Calculations on Fe2Mo [P63/mmc] (+3% biaxial strain in the (10-10) plane) with EAM (force field) yield an atomic volume of 13.6 A^3/atom.
Measurements on GaP (zinc blende, F-43m) find a highest zone-centre phonon of 367 cm⁻¹ (Raman spectroscopy). With PBE+D2, we obtain for wurtzite GaP [P63mc] (remark: without LO-TO splitting) a maximum zone-center phonon frequency (no LO-TO splitting) of 378 1/cm.
With DFT-PBEsol, we obtain for orthorhombic magnesium zirconate [Pnma, no. 62] a ρ of 4.773 g/cm³, an avg. NN distance r_NN of 2.048 Å, a unit cell dimension a of 5.477 Å, a unit-cell edge length b of 7.819 Å, a lattice parameter c of 5.315 Å and an average nearest-neighbor distance at the 3-coordinate Mg site of 2.042 Å.
With PW91, we obtain for cubic NaSr2TaS6 [Fm-3m, no. 225] (remark: doubtful: it includes the strain energy of another functional's geometry) a ΔH_f of -1.26 eV atom⁻¹.
With DFT-PBEsol, we obtain for NbMo [Cmmm] (+3% biaxial strain in the (100) plane) a near-Fermi-level density of states (DOS, window half-width ≈ 0.2 eV) of 0.693 states/eV per atom, an average band velocity magnitude at E_F of 6.935 10⁵ m/s, an energy difference ΔE with respect to the unstrained lattice of 35.56 meV per atom and a mean in-plane stress σ_∥ (positive = tensile) of 11.61 GPa.
Calculations on monoclinic InGaAlN3 [Cm, no. 8] with DFT-PBE yield a unit cell dimension a of 12.21 Å, a unit-cell edge length b of 3.290 Å, a lattice parameter c of 7.835 Å, a ρ of 5.536 g/cm³, an avg. NN distance r_NN of 1.964 Å and a conventional unit cell angle β of 104.8 degrees.
With DFT-PBE, we obtain for rhombohedral ZnTlGaO4 [R3m, no. 160] an average electron effective mass of 0.11 m_0.
With DFT-PBE, we obtain for tetragonal In2CO [P4/mmm, no. 123] (-2% (001) biaxial strain) a unit cell dimension a of 3.370 Å, a lattice parameter c of 4.722 Å, a ρ of 7.977 g/cm³, an avg. NN distance r_NN of 2.361 Å, a d_min(C–first shell) of 2.361 Å and a longest C–X distance (X = first-shell neighbor) of 2.383 Å.